| Formula | Space group | Case | Method | Result | experiment |
|---|---|---|---|---|---|
| TaXeF₇ | P2₁ | - | r2SCAN+D4 | calculated bandgap energy 3.95 eV | - |
| CoH2 | Fm-3m | - | r2SCAN meta-GGA | ρ 6.06 g/cm³; decomposition energy (negative if stable) 148 meV per atom; cohesive energy per atom 2.98 eV atom⁻¹; DOS at E_F 0.35 per eV per atom | - |
| TiVO₄ | P2₁ | - | r2SCAN+rVV10 | net magnetic moment μ 0.17 μ_B/atom | - |
| AlPO₄ | P6₃ | - | r2SCAN meta-GGA | r2SCAN electronic dielectric constant 1.84 | AlPO4 (P3221): electronic permittivity = 2.32 (in the basal plane, optical value quoted from Weber's handbook) |
| Pb7Th3Si6O25 | P3 | - | DD-r2SCANH with spin-orbit coupling | DD-r2SCANH minimum direct gap minus fundamental gap 0.17 eV | - |
| GaNbBr₈ | Pmmn | - | HSE06 hybrid DFT | calculated smallest direct gap 2.41 eV | - |
| ScNbO₄ | I4₁md | - | r2SCAN meta-GGA | net magnetic moment μ 0.00 μ_B/atom | - |
| Pb2TeO5 | C2/c | - | DFT (PBE) | ρ 8.32 g/cm³; decomposition energy (negative if stable) -78 meV per atom; cohesive energy per atom 4.09 eV atom⁻¹ | density = 8.806 g/cm³ (ottoite, calculated from X-ray cell) |
| double perovskite Ca₂FeOsO₆ | - | - | r2SCAN+U | volume magnetization μ_0M 0.20 T | - |
| TlO | P4mm | - | rev-vdW-DF2 | calculated smallest direct gap 0.87 eV | - |
| PbSe | I4/m | - | r2SCAN meta-GGA | V/N 34.4 A^3/atom | PbSe (Fm-3m): volume = 28.67 Å³/atom (298 K, diffraction) |
| Pr2Lu4O9 | Cm | - | r2SCAN meta-GGA | formation energy -3.71 eV atom⁻¹ | - |
| FeRu₂Be₃ | P6₃/mmc | - | r2SCAN meta-GGA | highest magnetic moment on any atom 2.29 μ_B; volume magnetization μ_0M 0.00 T; modulus of the electron spin polarization P(E_F) 0.0 %; magnetic energy difference ΔE = E_other − E_FM (lowest-energy other order) -138 meV per magnetic atom | - |
| BaLu₂MgO₅ | Cmcm | no spin | HSE06 hybrid DFT | formation energy -3.17 eV atom⁻¹ | - |
| Na2CdSe2 | Cc | - | r2SCAN meta-GGA | calculated bandgap energy 1.77 eV | - |
| Cu₄SnS₅ | I4̄ | - | r2SCAN meta-GGA | ρ 4.71 g/cm³; decomposition energy (negative if stable) 0 meV per atom; cohesive energy per atom 3.77 eV atom⁻¹; DOS at E_F 0.52 per eV per atom | - |